Compound, Symmetry, System, Method, Result, measured
LaIn3(111) surface, Pm-3m, slab thickness = 8.3 Å, GGA-PBE, surface energy γ 0.71 J/m^2, -
ScAlN2, C2/m, "(010) surface, 7.6 Å film", HSE03, theoretical minimum direct band gap 1.691 eV, -
siderite (iron(II) carbonate), -, -, GGA-PBEsol, average volume per atom 9.4 Å3/atom, volume 9.75 Å³/atom (diffraction)
Ta2AsP, Imm2, -, GGA-PBE, electronic density of states near the Fermi level (within about 0.4 eV) 0.203 states/eV per atom; modulus of rigidity (Hill average) 106.7 GPa; VRH-averaged elastic modulus E 269.5 GPa, -